B3 BeTe, +1.2% biaxial strain in the (110) plane | r2SCAN | mean atomic volume 23.1 Å³ per atom
Sn3Pb3S2Se4 (C2) | r2SCAN (remark: doubtful: the cells may differ in a second way, such as a distortion that only some of them made, so their differences needn't come from the stated change) | mean atomic volume 27.8 Å³ per atom
NbZn₂ (I4/mmm) | HSE03 | mean atomic volume 15.5 Å³ per atom [measured: NbZn2 (P63/mmc): volume = 15.02 Å³/atom (diffraction)]
As₄BeHgPb₂ (I4̄2m) | PET-MAD-S 1.6 (machine-learned potential) | mean atomic volume 26.5 Å³ per atom
B₂O₃S₃SnZr (P1) | PBE0-1/3 | mean atomic volume 18.1 Å³ per atom
CaCu₂Sn₂ (C2/m) | LDA | mean atomic volume 20.1 Å³ per atom
CaGeIn₂Si (C2/m) | BEEF-vdW | mean atomic volume 25.8 Å³ per atom
Al₃BP₃Sb (P3m1), at 2 GPa | r2SCAN | mean atomic volume 19.7 Å³ per atom
GaHf₃Ru₂ (P4/mmm) | r2SCAN+D3(BJ) | mean atomic volume 17.1 Å³ per atom
CdGeIn₂N₄ (I4̄2m) | LDA | mean atomic volume 13.8 Å³ per atom
Ga₃P₃S₃Tl₂ (Pm) | HSE06 | mean atomic volume 23.8 Å³ per atom
Co₃RuSr₈ (Pm3̄m) | r2SCAN (remark: doubtful) | mean atomic volume 36.3 Å³ per atom
NaLiAu2F8 (C2/m), +3.6% biaxial strain in the (001) plane | PBEsol | mean atomic volume 15.1 Å³ per atom
gamma′-AlNi₃, +1.6% biaxial strain in the (001) plane | MS0 | mean atomic volume 11.0 Å³ per atom
AuCa₂CuSn₂Zn₄ (Amm2) | HSE06 | mean atomic volume 21.2 Å³ per atom
Hg3Cd3SeTe5 (P3m1) | r2SCAN+D4+SOC | mean atomic volume 33.8 Å³ per atom
Hf3RuN4 (Cmmm) | MACE-MPA-0 (machine-learned potential) | mean atomic volume 11.3 Å³ per atom
AsCaH (P2₁/m) | PBEsol+SOC | mean atomic volume 18.2 Å³ per atom
S₂Se₃Sn₃W (P3m1) | rVV10 | mean atomic volume 24.8 Å³ per atom
tetragonal Cu₂HgI₄, +1.5% uniaxial strain along [001] | TM | mean atomic volume 31.7 Å³ per atom [measured: unstrained Cu2HgI4 (I-42m): volume = 32.45 Å³/atom (diffraction)]
Li₂Te₄ThZn (P2/m) | PBEsol | mean atomic volume 26.9 Å³ per atom
Ca₃Se₂Te (P3̄m1) | r2SCAN | mean atomic volume 28.3 Å³ per atom
Al₄NP₃ (Amm2) | WC | mean atomic volume 17.5 Å³ per atom
Ni3In (Pm-3m), +1.2% uniaxial strain along [001] | PBEsol | mean atomic volume 12.5 Å³ per atom